rhombohedral SnTe by DFT-PBEsol (remark: doubtful: the cell may not be fully relaxed; without LO-TO splitting) -> highest phonon wavenumber at q = 0 (without LO–TO splitting) 39 1/cm [lab value: SnTe (rock salt, Fm-3m): zone-centre TO phonon = 25.8 cm⁻¹ (4 K)]
NbS (space group P-6m2) by r2SCAN+rVV10 -> mean atomic volume 15.5 A^3/atom [lab value: volume = 15.55 Å³/atom (diffraction)]
MgZn5S4Te2 (space group Cm) by r2SCAN+rVV10 -> conduction-band effective mass 0.19 m_0
Ti2N2O (space group Cmc2_1) by OFR2 -> mean atomic volume 16.3 A^3/atom
Mg2Pd3In (space group R-3m) by DFT-HSE06 -> ΔEf -0.63 eV atom⁻¹
Mg2Cd2Sn2Se5S (space group Cm) by DFT-r2SCAN -> ΔEf -0.83 eV atom⁻¹
InGa4Sb5 (space group R3m) by DFT-r2SCAN -> mean atomic volume 30.1 A^3/atom
K6OSI2 (space group Fm-3m) by DFT-HSE06 -> mean atomic volume 36.1 A^3/atom
SrPd5 (space group P6/mmm) by DFT-r2SCAN -> density of electronic states g(E) within roughly 0.4 eV on either side of the Fermi level 0.809 states/eV per atom, Γ-point frequency of the computational cell's topmost phonon branch 244.4 1/cm
Pd2PtSn (space group P4/mmm), -3% biaxial strain in the (001) plane by HISS (remark: doubtful: the average over energy may be far from the value at the Fermi level itself, and can even change the other way) -> density of electronic states g(E) within roughly 0.2 eV on either side of the Fermi level 0.205 states/eV per atom
Cd2Sn2AsP2Sb (space group C2) by HSE12 -> calculated bandgap 0.81 eV
SbTe5 (space group P2/m), (001) plane strained biaxially by +2% by HSEsol -> E_strained − E_unstrained 3.013 meV atom⁻¹, direction-averaged in-plane stress σip (positive for tension) 0.846 GPa
Y3Ir2Cu (space group P4/mmm) by DFT-r2SCAN (remark: doubtful) -> density of electronic states g(E) within roughly 0.2 eV on either side of the Fermi level 0.496 states/eV per atom
CN2OS2 (space group P212121) by MVS -> conduction-band effective mass 2.37 m_0
BaSr2S3 (space group P-3m1) by HLE16 -> calculated bandgap 3.70 eV
CdGaSbSe (space group R3m), -2% biaxial strain in the (0001) plane by DFT-HSE06 -> calculated bandgap 0.86 eV
Cu2ZnBr4 (space group P-42m) by DD-RSH-CAM -> calculated bandgap 4.53 eV
Cu3AgSi2Se6 (space group P1) by PET-OMat-S (machine-learned potential) -> incompressibility 59 GPa
Sc2SSe2 (space group Immm), at 1 GPa by MACE-MPA-0 (machine-learned potential) -> mean atomic volume 22.9 A^3/atom
Na3LiH4Te4 (space group P1) by DFT (LDA) -> calculated lowest direct bandgap 2.213 eV
La2AsTe (space group R-3m) by SG4 -> lowest zone-center optical phonon frequency (negative if imaginary) 104.4 1/cm
Pd5Pt (space group P4/mmm) by DFT-HSE06 (remark: doubtful: it relaxed to a cell whose proportions differ from the given one's by over 8%) -> mean atomic volume 14.9 A^3/atom
LiCu2VSe3S (space group Cm) by PET-OMat-S (machine-learned potential) -> ΔEf -0.69 eV atom⁻¹
BaCaBiSbO6 (space group R3) by r2SCAN+D3(BJ)-ATM -> average high-frequency dielectric constant 4.732, mean long-wavelength refractive index 2.175, ne − no -0.083
Co2NiSn2 (space group R3m) by DFT-r2SCAN -> density of electronic states g(E) within roughly 0.2 eV on either side of the Fermi level 0.660 states/eV per atom
ZrMoSe3Te (space group P3m1), shear strain of +4.5% between the [1-100] and [0001] directions by rVV10 -> density of electronic states g(E) within roughly 0.2 eV on either side of the Fermi level 0.381 states/eV per atom, E_strained − E_unstrained 1.168 meV atom⁻¹, τ_shear 0.339 GPa
SnSi4 (space group C2/m) by DFT-PBEsol (remark: without LO-TO splitting) -> highest phonon wavenumber at q = 0 (without LO–TO splitting) 488 1/cm
Ca2ScO3Cl (space group P4/nmm), lattice fixed to that of Sr2ScO3Cl by DFT-HSE06 -> calculated lowest direct bandgap 5.504 eV
CuCrSe2 (space group R3m), at 5 GPa by MACE-MPA-0 (machine-learned potential) -> lowest zone-center optical phonon frequency (negative if imaginary) 80.61 1/cm
Bi2Sb2SeSTe4 (space group P2/m) by PET-OMat-S+D3(BJ) (machine-learned potential) -> ΔEf -0.26 eV atom⁻¹
CoNi3S4 (space group P-43m) by DFT-PBEsol -> density of electronic states g(E) within roughly 0.2 eV on either side of the Fermi level 0.752 states/eV per atom, spin polarization near the Fermi level 26.00 %, shear modulus (VRH average) 27.55 GPa, Young's modulus (Voigt–Reuss–Hill average) 71.80 GPa, elastic stiffness constant C11 116.3 GPa, elastic stiffness constant C12 33.08 GPa
GeS2 (space group I-42d) by DFT (LDA) (remark: doubtful: it relaxed to a cell whose proportions differ from the given one's by over 8%) -> calculated lowest direct bandgap 2.426 eV